Task: estimate the r2SCAN result for cerium zirconium sulfide (CeZrS4) (space group P4/nmm, no. 129) ((2+2) SL).
Answer: volume 22 Å³/atom

Q: What does PBEsol give for MgZn3Hg2TeSSe4 (space group Cm, no. 8) ((2+2) SL)?
A: The volume is 25 Å³/atom.

Q: What does PBEsol give for the Co-Pt-Al-Ga compound Co4Pt2Al3Ga3 (space group Pmmm, no. 47) ((2+2) SL)?
A: The volume is 12 Å³/atom.

Task: estimate the AM05 result for B2 cobalt aluminide.
Answer: volume 11 Å³/atom

Q: What does PBEsol give for Co2ZrSiGe (space group Cmmm, no. 65) ((1+1) SL)?
A: The volume is 14 Å³/atom.

Q: What does r2SCAN give for cubic perovskite potassium tantalate?
A: The volume is 13 Å³/atom.
As measured, it has a volume of 12.69 Å³/atom (298 K, diffraction).

Q: What does r2SCAN give for cubic TiS2 (space group Fd-3m)?
A: The volume is 20 Å³/atom.
As measured, TiS2 (C2/m) has a volume of 39.12 Å³/atom (diffraction).

Task: estimate the PET-OMAD-S (machine-learned potential) result for ordered Mo0.5W0.5N2 (space group P-6m2, no. 187) ((2+2) SL).
Answer: volume 9 Å³/atom

Q: What does PET-OMat-S (machine-learned potential) give for the Ti-Mn-Co-Sn compound TiMnCo4Sn2 (space group P4/nmm, no. 129) ((2+2) SL)?
A: The volume is 14 Å³/atom.

Q: What does PBEsol give for the Nb-V-Ru compound Nb3V3Ru2 (space group C2/m, no. 12) ((2+2) SL)?
A: The volume is 15 Å³/atom.

Q: What does PET-OMat-S (machine-learned potential) give for the Ti-Ga-Cu-Zn compound Ti4GaCuZn6 (space group P2/c, no. 13) ((2+2) SL)?
A: The volume is 15 Å³/atom.

Task: estimate the MACE-MPA-0 (machine-learned potential) result for magnesium cobalt zinc silicide (MgCo2Zn3Si2) (space group P3m1, no. 156).
Answer: volume 14 Å³/atom

Task: estimate the MACE-MPA-0 (machine-learned potential) result for the Ta-Ti compound TaTi (space group Pmma, no. 51) ((2+2) SL).
Answer: volume 18 Å³/atom

Task: estimate the PET-MAD-S 1.6 (machine-learned potential) result for PbSn2S2Se (space group Cmc21, no. 36).
Answer: volume 28 Å³/atom

Q: What does r²SCAN+D3(BJ)-ATM+SOC give for ordered Mo1.5W1.5Si (space group R-3, no. 148) ((2+2) SL)?
A: The volume is 15 Å³/atom.

Task: estimate the HISS result for Pb5SnS6 (space group P4/mmm).
Answer: volume 26 Å³/atom